Simulation summary

According to LDA, the YCu2 (100) surface (Imma) (8.5 Å thick film) has a calculated band gap of 0.0 eV. Experiment gives bulk YCu2 (Imma) a band gap of 0 eV (a metal, no gap).